DFT results

When CdMg3Ba2As4 (P-4m2) is calculated with HSE06+D3, the calculated minimum direct energy gap is 1.08 eV, the calculated fundamental gap including spin–orbit effects is 1.04 eV, the density is 5.19 g/cm3 and the energy above the convex hull of competing phases is 19 meV/atom.
When CaK4I6 (R-3c) is calculated with r2SCAN+rVV10, the atomic volume is 41.5 Å³/atom.
When Ti2ZrB4C (R-3m) (spin-orbit: if heavy) is calculated with DFT (r2SCAN), the r2SCAN electron-phonon resistivity at room temperature in the lowest-resistivity direction, including any SOC correction is 6.33 μΩ-cm, the r2SCAN electrical resistivity anisotropy ratio (max/min, including any SOC correction) is 1.14, the ρ_ph(77 K) from Ziman's formula (r2SCAN, with any SOC correction) is 0.23 μΩ-cm, the (1/ρ)(dρ/dT) of the phonon-limited resistivity at room temperature in r2SCAN with any SOC correction is 0.540 % per K, the r2SCAN Drude scattering time τ of electrons at room temperature, including any SOC correction is 50.1 fs and the ω_p (r2SCAN + SOC correction, if any) is 3.85 eV.
When CuAlTe2 (Pmc21) (carriers: electrons) is calculated with PBEsol, with HSE06's band energies, the electron mobility along the highest-mobility axis (full matrix elements) is 690 cm2/V·s, the weighted electron mobility μ(m*_DOS/m_e)^(3/2) is 150 cm2/V·s, the electron momentum scattering time is 85 fs, the magnitude of the thermoelectric power α for electron doping of 10¹⁸ cm⁻³ within that model is 360 uV/K, the acoustic-phonon resistivity share ρ_ac/ρ for electrons (nearest 5%) is 10 % and the conduction-band density-of-states mass from the HSE06 band structure is 0.43 mₑ.
When Be2ZnTe3 (I-4m2) (temperature: 300) is calculated with r2SCAN+rVV10, the lattice thermal conductivity κ_L in the c direction at room temperature from the phonon BTE with the r2SCAN functional is 15.20 W/mK.
When InSbSeS2 (R3m) is calculated with r2SCAN+rVV10, the atomic volume is 24.4 Å³/atom.
We ran DFT (r2SCAN) on ZrScN2 (P4/mmm) and found that its modulus of rigidity (G) is 179 GPa and its modulus of elasticity in tension is 431 GPa.
We ran phonons alone in r2SCAN, at 300 K on Pd2Li (R-3m) (spin-orbit: if heavy) and found that its ρ_ph(300 K) from r2SCAN with any SOC correction is 5.34 μΩ-cm and its electronic mean free path ℓ at room temperature from r²SCAN, with any spin–orbit coupling correction included is 16.6 nm.
We ran r2SCAN, quasi-harmonic to first order on ThYB5 (P21/c) and found that its average linear CTE at room temperature (r2SCAN) is 5.8 ppm/°C, its average linear thermal expansion coefficient from 300 to 1000 K calculated with r2SCAN is 7.6 ppm/°C, its Grüneisen γ (300 K, r²SCAN) is 1.12 and its thermal pressure coefficient αK_T at room temperature calculated with r²SCAN is 2.37 MPa/K.
We ran hybrid DFT (HSE06) on NbBiBa2O6 (R-3) and found that its calculated minimum direct energy gap is 3.20 eV, its density is 7.14 g/cm3 and its energy above the convex hull of competing phases is 39 meV/atom. Experimentally, NbBiBa2O6 (double perovskite, R-3) has a smallest direct gap of 3.24 eV (film, UV-vis transmission and reflection).
We ran DFT (r2SCAN) on CuAlAs4 (P41) and found that its formation energy from the elements is -0.18 eV/atom.
We ran DFT (r2SCAN) on AlNb6Ta (Pmm2) and found that its atomic volume is 17.9 Å³/atom.